DFT results

Formula, Symmetry, System, Functional, Result, experiment
nickel tungsten oxide, P2/c, -, HLE17, highest spin moment of any atom 1.608 Bohr magnetons, "ordered moment = 2.25 μB (for Ni, by neutron diffraction, on a single crystal)"
LaFe4Al8, I4/mmm, ferromagnetic order, r2SCAN meta-GGA, ΔEf -0.35 eV/atom, -